Within r2SCAN+U+rVV10, CoCl2 (P42/nmc, #137) is found to have a magnetic moment per atom of 0.0 μ_B/atom.

cubic BaFeO3 was studied in r²SCAN, where its largest local moment equals 3.30 μ_B, its spontaneous magnetization equals 0.76 T, its Fermi-level spin polarization magnitude equals 98 % and its energy change from FM to the most stable non-FM ordering equals 17 meV per magnetic atom. Measurements on it find a saturation moment per atom of 0.7 μB (cubic perovskite, powder, in a saturating field, magnetisation).

RbTeF7 (R3m, #160) was studied in GGA-PBE, where its calculated density equals 2.23 g/cc, its energy relative to the most stable decomposition products equals 16 meV atom⁻¹ and its cohesive energy E_c equals 3.38 eV per atom.

CsTlY2Te4 (P2/m) was studied in HSE, where its theoretical smallest direct band-gap energy E_g,dir equals 2.04 eV.

YCd4O(BO3)3 (Cm, #8) was studied in HSE, where its theoretical band gap equals 3.7 eV.

Hf5Ga4Pb (P4/m, #83) was studied in r²SCAN, where its K_0 equals 119 GPa.

Within r2SCAN+rVV10, K2Al2Sb2O7 (P-3m1) is found to have a magnetic moment per atom of 0.0 μ_B/atom.

B3AsO6 (C2, #5) was studied in HSE, where its theoretical smallest direct band-gap energy E_g,dir equals 6.47 eV.

BiTeF (P63mc) was studied in HSE, where its theoretical band gap equals 1.6 eV.

Within r2SCAN+rVV10, NaMo2O4 (C2/m, #12) is found to have a calculated density of 5.70 g/cc, an energy relative to the most stable decomposition products of -15 meV atom⁻¹ and a cohesive energy E_c of 5.58 eV per atom.

Within HSE, Rb2MnF5 (P4/mmm, #123) is found to have a formation enthalpy of -2.9 eV per atom.

K2CrF5 (P4/mmm, #123) was studied in r2SCAN+U, where its calculated density equals 2.76 g/cc.

Within r²SCAN, LiFe6PdN2 (Cmme, #67) is found to have a calculated density of 7.12 g/cc, an energy relative to the most stable decomposition products of 39 meV atom⁻¹, a cohesive energy E_c of 4.49 eV per atom and a density of states at the Fermi energy of 0.36 per eV per atom.

C3O3N3Cl3 (C2/c, #15) was studied in r2SCAN+D4, where its formation enthalpy equals -0.3 eV per atom.

Within r²SCAN, Lu2MnPt2 (Immm, #71) is found to have a magnetic moment per atom of 0.0 μ_B/atom.

Within r2SCAN+U, FeOF (P42/m, #84) is found to have a calculated density of 4.60 g/cc and an energy relative to the most stable decomposition products of 2 meV atom⁻¹. When FeOF (rutile, P42/mnm) is measured, the density is 4.58 g/cm³ (X-ray density, X-ray cell).

RbFeO2 (Pna21) was studied in r2SCAN+U+rVV10, where its magnetic moment per atom equals 0.0 μ_B/atom.

YNi8 (I4/mmm) was studied in GGA-PBE, where its magnetic moment per atom equals 0.3 μ_B/atom.

Within r2SCAN+U, K2NaMoF6 (Fm-3m, #225) (remark: the magnetic order is undecided) is found to have a magnetic moment per atom of 0.3 μ_B/atom.

Within DD-RSH-CAM with spin-orbit coupling, defect chalcopyrite ZnGa2Se4 (I-4) is found to have a theoretical DD-RSH-CAM minimum direct gap minus fundamental gap of 0.00 eV.

Within r2SCAN+U, MnVBr4 (P21/c, #14) is found to have an average volume per atom of 26 Å³ per atom.

Within PBEsol against the same mixture, CaIr4Zn2Ge2 (I4/mmm, #139) (compare: mixture) is found to have a formation energy with respect to competing phases (PBEsol) of 45 meV atom⁻¹.

Rb2Au2ZnAs2 (C2/m, #12) was studied in r²SCAN, where its formation enthalpy equals -0.5 eV per atom.

Within r2SCANh, NaLi3TiO4 (I222) is found to have a magnetic moment per atom of 0.0 μ_B/atom.

Within HSE, Na2Sr2W3O12 (P1) is found to have a theoretical smallest direct band-gap energy E_g,dir of 5.80 eV, a calculated density of 5.20 g/cc and an energy relative to the most stable decomposition products of 49 meV atom⁻¹.

Within r²SCAN, KSbF6 (R-3, #148) is found to have an average volume per atom of 15 Å³ per atom.

Within r²SCAN, Cs2HgSn2 (P-42m) is found to have a magnetic moment per atom of 0.0 μ_B/atom.

Ba3Y2Th3O12 (P-3m1, #164) was studied in HSE, where its theoretical band gap equals 3.9 eV.

Within r²SCAN, GdAu2Zn (Fm-3m, #225) is found to have an average volume per atom of 20 Å³ per atom.

demicheleite-(Cl) (BiSCl) (Pnma) was studied in HSE, where its theoretical smallest direct band-gap energy E_g,dir equals 2.66 eV. Experiment gives it a band gap of 1.89 eV (experimental value quoted from Springer Materials).

Na4MnOF4 (R3m) was studied in r²SCAN, where its calculated density equals 3.21 g/cc, its energy relative to the most stable decomposition products equals 25 meV atom⁻¹ and its cohesive energy E_c equals 4.11 eV per atom.

Within a learned potential, on a structure that the potential relaxed and DFT didn't, Li4GeO4 (Fmm2, #42) is found to have an equilibrium volume V_0 from ML force field relaxation only (no DFT relaxation) of 9.57 Å³ per atom, an E_f (MLIP energy and geometry, not DFT-relaxed) of -2.222 eV per atom and a MLP-predicted formation energy with respect to competing phases for a structure relaxed by the MLP only, without DFT of 60 meV atom⁻¹. Experimentally, Li4GeO4 (Cmcm) has a volume of 9.60 Å³/atom (diffraction).